B2 CoFe in Pm-3m by r2SCAN+rVV10 → V/N 11.3 Å³/atom [experiment: volume 11.66 Å³/atom (diffraction)]
hexagonal As1 Bi1 Ni2 in #187, -1.5% equibiaxial strain in (0001) by DFT (PBE) → mean density of states in a window of roughly ±0.2 eV centred on EF 0.583 states/eV per atom, mean magnitude of the group velocity on the Fermi surface 5.692 10⁵ m/s
Si5C4Ge in P3m1, at 16 GPa by DFT (r2SCAN) → V/N 10.9 Å³/atom
orthorhombic Nb1 O4 Ti1 in #65 by PET-OMat-S (machine-learned potential) (remark: without LO-TO splitting) → maximum zone-center phonon frequency (no LO-TO splitting) 634 cm-1
tetragonal Hf1 O4 V1 in #119, -2% equibiaxial strain in (001) by PET-OMat-S (machine-learned potential) → V/N 12.6 Å³/atom
Ti4Ru5Ni in P4/mmm by DFT (PBEsol) → V/N 13.7 Å³/atom
rhombohedral Al5 N6 Sc1 in #146 by DFT (PBE) → V/N 11.2 Å³/atom
Br1 Cr1 S1, two-dimensional structure, -1.2% in-plane uniaxial strain perpendicular to the shortest lattice vector by hybrid DFT (HSE06) → maximum local spin moment 2.869 μB